Task: estimate the r2SCAN result for CaTe (calcium monotelluride) (P63/mmc, #194) (at p = 1.5 GPa).
Answer: calculated electronic band gap 2.0 eV
In experiments on CaTe (Fm-3m) at ambient pressure, the optical gap is 4.1 eV.